First-principles data

Crystal  Symmetry  Case  Functional  Remark  Result  measured
perovskite potassium copper fluoride  I4/mcm  -  HSE06  -  calculated band gap 4.37 eV  -
Li2TeO4 (lithium tellurate)  C2/m  temperature: 300  PBEsol  -  share of the heat-carrying phonons' scattering that is by four-phonon collisions at 300 K by the Boltzmann equation in PBEsol 7 %; free path beyond which half of the heat is carried at 300 K by the Boltzmann equation in PBEsol 86.4 nm  -
AuReO4  Cmcm  -  r2SCAN  -  calculated band gap 2.30 eV  -
Mg2Ir3Si  P63/mmc  -  a learned potential, at 300 K with vibrations, on a structure that the potential relaxed and DFT didn't  -  volume at 300 K with vibrations by a learned potential 15.39 Å³ per atom  -
Sr2Pd6B  Fm-3m  -  r2SCAN  -  density 8.92 g/cm³; energy above competing phases 19 meV/atom; cohesive energy 4.39 eV/atom; states at Fermi level 0.18 per eV per atom  -
12R-Cs2NaAlF6  -  -  r²SCAN+rVV10  -  volume 15.9 Å³/atom  volume 16.46 Å³/atom (diffraction)
Au9Cd2  P-1  pH: 7  a Pourbaix diagram (r²SCAN, with tabulated energies of ions and oxides)  -  driving force to decompose in water at pH 7 and 1.23 V 0.40 eV per atom; share of its atoms other than O and H that dissolve or leave as gas at pH 7 and 1.23 V 18 %; volume of the solids with oxygen that it turns into at pH 7 and 1.23 V, over its own 0.0  -
Rb2PtSe2  Immm  -  r²SCAN+rVV10  without LO-TO splitting  top optical phonon 215 cm-1  -
Cu3Sn4Te2I7  P3m1  -  a calculation of effective masses (r²SCAN on HSE06+D3's structure, without spin-orbit coupling)  -  hole mass in the heaviest direction 28.89 mₑ; holes' distance to the next band at their edge 0.05 eV; electrons' least distance to the next band, among the states near their edge 0.25 eV; holes' least distance to the next band, among the states near their edge 0.02 eV  -
BiAsO4  P21/m  -  G0W0 with spin-orbit coupling  -  calculated band gap 5.13 eV  -
Fe3Pt2Al  Cmmm  -  r²SCAN+rVV10  -  volume 13.4 Å³/atom  -
PbCdCl4  I41/a  -  r2SCAN  -  electronic permittivity 3.90  -
KMg2InP  P4/nmm  -  r²SCAN+rVV10  -  net moment 0.00 μB/atom  -
RbCaI3  R3c  -  r²SCAN+rVV10  -  density 3.84 g/cm³; cohesive energy 3.26 eV/atom  -
NaCu2NbS4  P-42m  -  r²SCAN, of the electrons alone, at long wavelengths  -  birefringence 0.543; refractive index 2.096  -
Ba2BiSbO6  R-3  -  r2SCAN  -  density-of-states mass of the electrons 0.77 mₑ; electron mass in the lightest direction 0.36 mₑ; electron mass in the heaviest direction 0.38 mₑ; electrons' distance to the next band at their edge 2.53 eV; density-of-states mass of the holes 3.01 mₑ; hole mass in the lightest direction 0.80 mₑ  -
Li2MgGa3  R-3m  -  r2SCAN  -  width of the hyperbolic range of photon energy 0.00 eV; chroma C* 9; lightness L* 81; redness a* 1; yellowness b* -9; least plasma energy over polarisations 3.53 eV  -
ZrBe2  P63/mmc  -  r2SCAN  -  net moment 0.00 μB/atom  -
LaPdSb  P63mc  -  PBEsol, at 300 K with vibrations  -  volume at 300 K with vibrations by PBEsol 24.62 Å³ per atom  -
YNiC  P42/mmc  -  PBEsol, Reuss's bound at 300 K  -  Reuss bulk modulus at 300 K by PBEsol 138 GPa  -
RbMgHF2  P4/mmm  -  r²SCAN+rVV10  -  energy of formation -2.50 eV/atom  -
KAuCdPo2  I-4m2  -  r²SCAN+rVV10  -  density 8.08 g/cm³; energy above competing phases 79 meV/atom; cohesive energy 2.61 eV/atom; states at Fermi level 0.01 per eV per atom  -
ScGa3Al2  P-3m1  -  r2SCAN  -  density 5.08 g/cm³; energy above competing phases 34 meV/atom; cohesive energy 3.60 eV/atom; states at Fermi level 0.31 per eV per atom  -
ordered K0.2Na0.8Cl  I4/m  -  r2SCAN  -  volume 24.0 Å³/atom  -